Computed values

SiGe3 (space group R3m) was studied in HISS, where its calculated minimum direct band gap equals 1.454 eV.
In experiments on Sr2GaNbO6 (I4/m), the band gap is 3.8 eV (powder, diffuse reflectance). Sr$_2$GaNbO$_6$ (space group I4/m, #87) was studied in HSE06, where its calculated minimum direct band gap equals 5.048 eV.
α-Zn$_2$V$_2$O$_7$ (under biaxial strain of +1% in the (001) plane) was studied in LDA, where its calculated minimum direct band gap equals 2.528 eV.
Ga3Al3P2Sb4 (space group P3m1) (-1.5% uniaxial strain along [11-20]) was studied in HSE06, where its calculated minimum direct band gap equals 0.182 eV.
Ru$_3$As$_7$P$_5$ (space group P1, #1) was studied in HSE06, where its calculated minimum direct band gap equals 1.791 eV.
Within HSE12s, cinnabar-type HgO ((11$\bar{2}$0) biaxial strain, ε$_∥$ = +4.5%, ε$_⊥$ = 0) is found to have a calculated minimum direct band gap of 3.111 eV.
Within HSE06, Cs$_2$PbCl$_2$At$_2$ (space group I4/mmm, #139) (at 1.5 GPa) is found to have a calculated minimum direct band gap of 2.928 eV.
As measured, unstrained Mg3N2 (Ia-3) has a band gap of 2.8 eV. Mg$_3$N$_2$ (space group P6$_3$/mmc, #194) (under biaxial strain of -1.5% in the (0001) plane) was studied in SG4, where its calculated minimum direct band gap equals 1.287 eV.
Mg$_6$CdZnS$_8$ (space group P4/mmm, #123) was studied in HSE06, where its calculated minimum direct band gap equals 1.864 eV and its direction-averaged hole mass m$_h$ (harmonic mean) equals 0.398 m_0.
When unstrained MgSiO3 (enstatite, Pbca) is measured, the band gap is 8.8 eV (300 K, normal-incidence specular reflectance). MgSiO$_3$ post-perovskite (space group Cmcm, #63) (+1% uniaxial deformation along [010]) was studied in SCAN+rVV10, where its calculated minimum direct band gap equals 5.952 eV.
Measurements on ZnS (zincblende, F-43m) find a band gap of 3.8 eV (direct). Within HSE06, 18R-ZnS is found to have a calculated minimum direct band gap of 3.399 eV.
MgTe2 (space group Pnnm) was studied in HISS+SOC, where its calculated minimum direct band gap equals 1.784 eV.